Simulation summary

With MACE-MPA-0 (machine-learned potential), we obtain for MgPbO3 [R3c] a single-crystal elastic constant C44 of 64.41 GPa, a νH of 0.276, an isotropic aggregate VP of 5.293 km/s, a polycrystalline transverse sound velocity of 2.943 km/s and an elastic Debye temperature θD of 420.5 K.
Experiment gives SiO2 (P42/mnm) at ambient pressure an optical gap of 8.75 eV (single crystal, 290 K, optical absorption threshold). Calculations on beta-quartz SiO2 (at 2.5 GPa) with TPSS yield a calculated Eg^dir of 6.218 eV.
With MACE-MPA-0 (machine-learned potential), we obtain for Mn2AuAl [P4/mmm] an atomic volume of 14.8 Å3/atom.
Calculations on La2AlLuO6 [Pm] (+1.6% biaxial strain in the (001) plane, other dimensions held) with PBE yield a calculated Eg^dir of 3.506 eV.
Calculations on ZrSSe [P21/m] with PBE+D3(BJ) yield a calculated density of 4.835 g/cm^3, a mean nearest-neighbor separation of 2.590 Å, a lattice parameter along the a axis of 8.666 Å, a cell length b of 3.686 Å, a c-axis lattice parameter of 8.725 Å and a conventional unit-cell parameter β of 94.45 degrees.
With PBE, we obtain for Y3Si6N11 [P4bm] an atomic volume of 12.1 Å3/atom.
With SevenNet-l3i5 (machine-learned potential), we obtain for CuZnSe2 [Pmc21] a formation enthalpy of -0.37 eV atom⁻¹.
Calculations on a 2D sheet of BiSbI6 (-1% uniaxial strain along a shortest lattice vector) with LDA yield an ionization potential of 6.15 eV.
Calculations on TaWMo2N4 [P3m1] with WC yield a density of states within about 0.2 eV of the Fermi energy of 0.344 states/eV per atom.
Calculations on PtSi [P63mc] with r2SCAN yield a density of states within about 0.2 eV of the Fermi energy of 0.290 states/eV per atom, a mean magnitude of the group velocity on the Fermi surface of 10.20 10⁵ m/s and an energy relative to the Pnma phase of 275.1 meV per atom.
Calculations on In4PSb3 [P-4m2] with WC yield a modulus of rigidity (Hill average) of 22.19 GPa, an E_VRH of 57.55 GPa, a single-crystal elastic constant C11 of 81.60 GPa, a single-crystal elastic constant C12 of 23.91 GPa, a single-crystal elastic constant C13 of 36.97 GPa and a single-crystal elastic constant C33 of 66.02 GPa.
Calculations on Ge2Sb2S5 [Cm] with LDA yield a formation enthalpy of -0.43 eV atom⁻¹.
With PBEsol, we obtain for Li2PbO3 [C2/c] (remark: doubtful) a total (electronic + ionic) dielectric constant of 28.4.
With r2SCAN, we obtain for Fe4CoPd [Pm] (remark: doubtful: it includes the strain energy of another functional's geometry) a formation enthalpy of -0.02 eV atom⁻¹.
With PBEsol, we obtain for TbAs [Fm-3m] (-1.5% biaxial strain in the (001) plane) a calculated density of 8.367 g/cm^3, a mean nearest-neighbor separation of 2.836 Å, a minimum first-shell coordination distance d_min of Tb of 2.836 Å, a longest Tb–X distance (X = first-shell neighbor) of 2.885 Å and an out-of-plane strain ε⊥ for the (001) orientation of 0.181 %.
Calculations on HfTe2 [P-3m1] with optB88-vdW yield a density of states within about 0.2 eV of the Fermi energy of 0.184 states/eV per atom and a mean magnitude of the group velocity on the Fermi surface of 3.733 10⁵ m/s.
With PBE+D3(BJ), we obtain for ordered MoS1.75Se0.25 [P3m1] (at 2 GPa) a (V − V0)/V0 of -3.325 %.
With PBEsol, we obtain for ordered Hf0.4Zr0.6N [C2/m] (+2.4% biaxial strain in the (010) plane) an atomic volume of 12.0 Å3/atom.
With PBE+D3(BJ), we obtain for AlVTe4 [P-6m2] (on the lattice of GaVTe4) a net magnetization of 0.16 Bohr magnetons per atom.
With PET-MAD-S 1.6 (machine-learned potential), we obtain for YSc2P3 [P4/mmm] a softest optical mode frequency at q = 0 (negative if unstable) of 67.71 cm^-1.
Calculations on Gd12Ni6Pb [Im-3] with PBE+U yield a net magnetization of 4.66 Bohr magnetons per atom.
With GFN1-xTB (tight binding), we obtain for ordered W0.75Mo0.25Se2 [Imm2] a harmonic mean of the directional hole effective masses of 1.143 mₑ.
Calculations on TiWCN [P3m1] (-3% uniaxial strain along [0001]) with PBEsol yield an average lateral strain of 0.440 %.
Calculations on DyY [R-3m] with LDA yield an atomic volume of 28.5 Å3/atom.
Calculations on SiSb [P-6m2] with PBE yield a density of states within about 0.2 eV of the Fermi energy of 0.568 states/eV per atom.
Calculations on Sn2SbTaO6 [Pmm2] with r²SCAN+rVV10 yield a calculated density of 6.851 g/cm^3, a mean nearest-neighbor separation of 2.032 Å, a lattice parameter along the a axis of 3.876 Å, a cell length b of 7.961 Å, a c-axis lattice parameter of 4.996 Å and a mean distance d_avg of the 5 nearest atoms from the Sb site of 2.213 Å.
Measurements on CrSe (P63/mmc) find a volume of 17.97 Å³/atom (diffraction). Calculations on CrSe [P63/mmc] with PBEsol (remark: not the ground state) yield an atomic volume of 16.9 Å3/atom.
Calculations on Ta5NbC3 [Cm] (-1% biaxial strain in the (100) plane) with PET-MAD-S 1.6 (machine-learned potential) yield an energy relative to the unstrained structure of 4.329 meV per atom and a ⟨σ∥⟩ (tension positive) of -4.963 GPa.
With PBE, we obtain for CoZnTe2 [P3m1] (-0.75% biaxial strain in the (11-20) plane) (remark: doubtful) a density of states within about 0.2 eV of the Fermi energy of 0.554 states/eV per atom and a spin polarisation of the electronic states near the Fermi level of -17.59 %.
Calculations on W3ReSe8 [P-6m2] (at 3 GPa) with r2SCAN (remark: doubtful: the average over energy may be far from the value at the Fermi level itself, and can even change the other way) yield a density of states within about 0.4 eV of the Fermi energy of 0.232 states/eV per atom.
With HSE06@PBE, we obtain for Al2SbBr [Cm] a calculated Eg^dir of 0.740 eV.
Calculations on MoSTe [P3m1] (+0.5% biaxial strain in the (0001) plane) with PBE+D3(BJ) yield a lattice parameter along the a axis of 3.336 Å, a c-axis lattice parameter of 25.67 Å, a calculated density of 6.860 g/cm^3, a mean nearest-neighbor separation of 2.542 Å, a minimum first-shell coordination distance d_min of S of 2.417 Å and a longest S–X distance (X = first-shell neighbor) of 2.442 Å.